Calculated properties

Crystal, Symmetry, Method, Remark, Formation energy [eV per atom], experimental value
Ag2GaInO4, P-3m1, r²SCAN, -, -1.31, -
YRh2Ga3, "P6/mmm, No. 191", PET-MAD-S 1.6 (machine-learned potential), -, -0.86, -
BeMgZn2S4, "P-42m, No. 111", PET-OMat-S+D3(BJ) (machine-learned potential), -, -1.07, -
Rb2TaSBr5, "I4mm, No. 107", GGA-PBEsol, -, -1.44, -
V6RuMo, "Amm2, No. 38", MACE-MPA-0 (machine-learned potential), -, -0.19, -
LaZnSi, "Imma, No. 74", rev-vdW-DF2, doubtful: it includes the strain energy of another functional's geometry, -0.60, -
FeSi-type PdGa, -, PET-OMAD-S (machine-learned potential), -, -0.70, "formation enthalpy = -143 kJ/mol (give or take 0.024, by high-temperature direct synthesis calorimetry)"
Sr2FeO2Cl2, "I4/mmm, No. 139", r2SCAN-L, doubtful: it includes the strain energy of another functional's geometry, -2.36, -
GaAlPSb, "P-4m2, No. 115", LDA, doubtful: it includes the strain energy of another functional's geometry, -0.25, -
CuAl2-type In2Cu, "I4/mcm, No. 140", r²SCAN, -, -0.02, -
Al6P3AsSb2, "P3m1, No. 156", mBEEF, -, -0.51, -
ZnPSe3, "R-3, No. 148", rVV10, -, -0.26, -
MoNb2CN2, "I4/mmm, No. 139", GGA-PBEsol, -, -0.74, -
CeCo2P2, "I4/mmm, No. 139", SevenNet-0 (machine-learned potential), -, -1.02, -
LiRhO2, Fd-3m, LDA, doubtful: it includes the strain energy of another functional's geometry, -1.43, -
B4As3P, "P-43m, No. 215", PET-OMat-S (machine-learned potential), -, -0.10, -
PbSe2, Pnnm, PET-OMat-S (machine-learned potential), -, -0.30, -
SrPdCl4, I4/mcm, HSE06, -, -1.66, -
In6GaP2As5, "R3m, No. 160", r²SCAN, -, -0.37, -
SrW2O6, C2/m, GGA-PBEsol, -, -2.43, -
CaPtF, R-3m, PET-MAD-S 1.6 (machine-learned potential), -, -2.37, -
YCuTe2, "P2/m, No. 10", PET-OMat-S (machine-learned potential), -, -0.91, -
ZrAg5, "P-62m, No. 189", r²SCAN, -, 0.02, -
Li3NbSe2Te2, "Cmm2, No. 35", GGA-PBEsol, -, -0.78, -